Rb3Au3Sb2 (R-3m) | MACE-MPA-0 (machine-learned potential) | mean atomic volume 35.0 Å3/atom; vs measured: volume 32.49 Å³/atom (diffraction)
Cs6CoZnCl10 (I-42m) | DFT-PBEsol | cell parameter a 9.131 Å | c 14.29 Å | calculated density 3.557 g cm⁻³ | mean nearest-neighbour distance 2.770 Å
PbZnTe2 (I4/mcm), P = 2 GPa | DFT-PBEsol | mean atomic volume 26.2 Å3/atom
GeSnO2 (P4mm) | HSE06@PBE | calculated direct band gap 2.778 eV
β-tridymite SiO2 (P63/mmc), +3% shear strain between [1-100] and [11-20] | BKS (force field) | ΔE vs. the undeformed cell 2.429 meV atom⁻¹ | τ_shear 1.536 GPa
In2O (Pn-3m) | DFT-PBEsol | DOS near EF (about ±0.2 eV) 0.509 states/eV per atom | elastic stiffness coefficient c11 75.47 GPa | elastic stiffness coefficient c12 47.90 GPa | elastic stiffness coefficient c44 -8.54 GPa
dicalcium silicide (P63/mmc) | MACE-MPA-0 (machine-learned potential) | mean atomic volume 26.3 Å3/atom
Li2GeTeO6 (R3) | DFT (LDA) | me* 0.56 m_0